Calculated properties

When an isolated pair of neutral Cs and La atoms (lowest electronic state found, relative to the separate atoms) is calculated with scalar-relativistic MP2 (remark: not checked against measurements), the pair potential V(r) at r = 1.5 Å is 68.63 eV, the pair potential V(r) at r = 1.6 Å is 48.77 eV, the pair potential V(r) at r = 1.8 Å is 25.25 eV, the pair potential V(r) at r = 2 Å is 12.95 eV, the pair potential V(r) at r = 2.2 Å is 6.368 eV and the pair potential V(r) at r = 2.4 Å is 2.925 eV. When an H atom (neighbours Ga at 1.60 Å (which has 3 O); nearest O at 2.62 and 2.77 Å) at an O vacancy holding one H (charge 0; as H on metal; the missing O was bonded to 1 In, 1 Ga and 1 Zn; nearest metals Ga at 1.8 Å, In at 2.0 Å, Zn at 2.5 Å, Zn at 2.8 Å and Ga at 3.6 Å) in amorphous InGaZnO₄ (a-InGaZnO₄) is calculated with DFT (r2SCAN) (remark: a learned potential made the glass; it may ionize in a larger cell; this form is never the stable one in HSE06), the s-projected atomic spin population (PAW sphere) is 0.027 electrons. We ran DFT (r2SCAN) on Oᵢ migration in W (space group Im3̄m) (highest saddle point along the three-dimensional migration path, O with 5 W in its first coordination shell) and found that its nearest O–W separation is 1.93 Å, its O offset from the nearest ideal W position is 1.62 Å and its jump length of O is 1.00 Å. We ran ωB97M-V//ωB97X-D3(BJ) on the gas-phase dissociative ionization e⁻ + Ta(O)Me3 → Ta(O)Me2 + CH3⁺ + 2 e⁻ (remark: not checked against measurements) and found that its Eth (thermochemical, 0 K) is 13.26 eV. We ran PBEsol + Landauer transport on the asymmetric 33° intergranular boundary (1̄ 4̄ 5 14)/(1̄ 5̄ 6 13) in Ru (hcp) (remark: the same calculation in r2SCAN missed its lab check) and found that its area-normalized resistance is 0.684 fΩ m², its average probability that an electron coming from the (1̄ 4̄ 5 14) grain is reflected is 54.3 %, its average probability that an electron coming from the (1̄ 5̄ 6 13) grain is reflected is 54.6 % and its G/A (Landauer) is 0.7963 ×10¹⁵ S/m². When gaseous SiCl2(NEtMe) (name: dichloro(ethylmethylamido)silicon) is calculated with r2SCAN-D4//ωB97X-D3(BJ) (remark: not checked against measurements), the vertical ionisation energy (VIE) is 7.62 eV, the IP_ad is 6.68 eV, the electron affinity (vertical) is 0.95 eV, the adiabatic EA is 2.06 eV and the first VDE of the corresponding monoanion is 3.01 eV. We ran DFT (r2SCAN) on Sr2Pd2Al (space group Fdd2) (axes c < a < b) and found that its unit cell dimension a is 10.417 Å, its lattice constant b is 15.693 Å and its lattice constant c is 6.037 Å. Measurements on it find a = 10.415, b = 15.582, c = 6.044 Å (293 K, diffraction, on the paper's own axes). We ran PBEsol on HSE06 geometries on a pair made of Ti on the Hf site and a missing O atom in monoclinic HfO₂ (space group P2₁/c) (charge -1, spin 1/2, on the O site with 3 Hf at a mean 2.08 Å, about C1 symmetry, nucleus: O with 3 Hf at 2.10 to 2.18 Å and 1 Ti at 2.41 Å, 2.41 Å from the atom with the most spin) and found that its ¹⁷O hyperfine coupling (Axx + Ayy + Azz)/3 is -3.16 MHz, its uniaxial hyperfine constant b of the oxygen-17 nucleus (A∥ = a + 2b) is -0.74 MHz, its ¹⁷O quadrupolar coupling constant CQ is -0.84 MHz and its site spin magnetisation (Voronoi-cell integration) is 0.009 electrons.